Formula; Space group; System; measured; Method; Remark; Result
PbCe8Cu2O20; I41/a; -; -; DFT-r2SCAN; -; "shear modulus of elasticity 54 GPa; modulus of elasticity 145 GPa"
GeMg9Se13Zn3; R3; -; -; DFT-HSE06; -; calculated bandgap energy 2.21 eV
Ca5In2Te6; R-3m; -; -; DFT-r2SCAN; -; "mean surface energy of the equilibrium morphology 0.19 J/m²; largest {hkl} Wulff area fraction 57 %; flatness of the Wulff polyhedron 3.2; degree of elongation of the equilibrium particle shape 1; particle sphericity from the Wulff construction 0.69; formation energy of a 5 nm nanoparticle -1.448 eV/atom"
C8Sc6Ta3; P-31m; -; -; DFT-r2SCAN; the magnetic order is undecided; "largest atomic magnetic moment 0.03 μB; Js 0.05 T; absolute spin polarisation at the Fermi level 16 %"
Ta2Os4IrGeB2; P4/mbm; (110) surface; -; DFT-r2SCAN; -; surface formation energy 2.60 J/m²
Cs2H6KY; P2_1; -; -; DFT-r2SCAN; -; V/N 21.0 Å³/atom
As3NaSi2; P4_2/nmc; -; -; DFT-r2SCAN; -; "calculated density 3.45 g/cc; signed distance to the hull of all other phases (positive above) 36 meV/atom; energy of cohesion 3.42 eV/atom"
CeSb2Sc; Fd-3m; -; -; DFT-r2SCAN; -; V/N 29.6 Å³/atom
AgMg3O12P3Pd; C2/c; (010) slab; -; the study of adsorption in HSE06+D4 (starting from r2SCAN+rVV10's structures); -; E_ads of CO (HSE06+D4) -0.43 eV
Ba2HgSe2; Cmcm; -; -; DFT-r2SCAN; -; V/N 36.1 Å³/atom
Co16MoO37Te7; P1; -; -; r2SCAN+U+rVV10; -; "shear modulus of elasticity 29 GPa; modulus of elasticity 75 GPa"
ferrous orthosilicate olivine; -; -; density = 4.393 g/cm³ (fayalite, at STP); r2SCAN+U; -; "calculated density 4.37 g/cc; signed distance to the hull of all other phases (positive above) -21 meV/atom"
MnO7Te2; P-3; (0001) slab; -; HSE06, as a correction to r2SCAN+U+rVV10; -; "ionisation energy calculated with HSE06 5.77 eV; depth of the HSE06 conduction band edge below the vacuum level at the most stable surface 3.03 eV"
germanium; P-4m2; -; Ge (Fd-3m): volume = 22.64 Å³/atom (298 K, diffraction); r2SCAN+rVV10; -; V/N 22.3 Å³/atom
CuNi3O5; Cm; -; -; DFT-r2SCAN; -; "shear modulus of elasticity 44 GPa; modulus of elasticity 113 GPa"
Ba4Zr4Al14Te; P2/m; -; -; DFT-r2SCAN; -; V/N 27.7 Å³/atom